* Ca4Pt [Pm-3m]: r2SCAN (remark: without LO-TO splitting) maximum zone-center phonon frequency (no LO-TO splitting) 216 cm^-1
* ordered Rb0.5K0.5TlBr0.5Cl1.5 [Pm]: r2SCAN (remark: without LO-TO splitting) maximum zone-center phonon frequency (no LO-TO splitting) 147 cm^-1
* ringwoodite (Mg2SiO4): r²SCAN+D3(BJ) (remark: without LO-TO splitting) maximum zone-center phonon frequency (no LO-TO splitting) 842 cm^-1; vs expt.: highest zone-centre phonon 834 cm⁻¹ (Raman)
* wurtzite CdTe [P63mc], +3% biaxial strain in the (11-20) plane, other dimensions held: SevenNet-l3i5 (machine-learned potential) (remark: without LO-TO splitting) maximum zone-center phonon frequency (no LO-TO splitting) 118 cm^-1; vs expt.: unstrained CdTe (F-43m): highest zone-centre phonon 141 cm⁻¹ (Raman scattering)
* ordered Si0.5Sn0.5 [P-6m2], pressure: 2 GPa: PBEsol (remark: without LO-TO splitting) maximum zone-center phonon frequency (no LO-TO splitting) 453 cm^-1
* TaSi [Pnma]: r2SCAN (remark: without LO-TO splitting) maximum zone-center phonon frequency (no LO-TO splitting) 449 cm^-1
* Mg2Si [Fm-3m], -3.6% uniaxial strain along [001]: r2SCAN (remark: without LO-TO splitting) maximum zone-center phonon frequency (no LO-TO splitting) 301 cm^-1; vs expt.: unstrained Mg2Si (Fm-3m): highest zone-centre phonon 266.9 cm⁻¹ (300 K, infrared-active TO mode)
* CaPdNiP2 [I-4m2]: PBEsol (remark: without LO-TO splitting) maximum zone-center phonon frequency (no LO-TO splitting) 415 cm^-1